At the PET-OMat-S (machine-learned potential) level, PtPdSi2 in P21/m, monoclinic ((010) in-plane biaxial strain of -3%) (remark: without LO-TO splitting) shows a highest-frequency Γ mode without LO–TO splitting of 396 1/cm.

At the LDA level, a 2D slab of ZnGeI6 (remark: without LO-TO splitting) shows a highest-frequency Γ mode without LO–TO splitting of 206 1/cm.

According to PBE, Zn2STe in P-4m2, tetragonal ((110) in-plane biaxial strain of -0.75%) (remark: without LO-TO splitting) has a highest-frequency Γ mode without LO–TO splitting of 250 1/cm.

At the GFN1-xTB (tight binding) level, SiGe in R-3m, rhombohedral (+3% biaxial (10-10) strain at constant perpendicular cell length) (remark: without LO-TO splitting) shows a highest-frequency Γ mode without LO–TO splitting of 390 1/cm. In the lab, Si0.5Ge0.5 (diamond-type random alloy, Fd-3m) shows a highest zone-centre phonon of 490 cm⁻¹ (film, 300 K, Raman scattering).

At the SevenNet-l3i5 (machine-learned potential) level, InGaN2 in P3m1, trigonal (+2% biaxial (0001) strain at constant perpendicular cell length) (remark: without LO-TO splitting) shows a highest-frequency Γ mode without LO–TO splitting of 589 1/cm.

At the PBEsol level, Mg3CdS4 in P-43m, cubic ((111) in-plane biaxial strain of -1.5%) (remark: without LO-TO splitting) shows a highest-frequency Γ mode without LO–TO splitting of 353 1/cm.

At the PBEsol level, In4P2AsSb in Cm, monoclinic (remark: without LO-TO splitting) shows a highest-frequency Γ mode without LO–TO splitting of 310 1/cm.

At the PBEsol level, CdZnO2 in P3m1, trigonal ((0001) in-plane biaxial strain of +1%) (remark: without LO-TO splitting) shows a highest-frequency Γ mode without LO–TO splitting of 525 1/cm.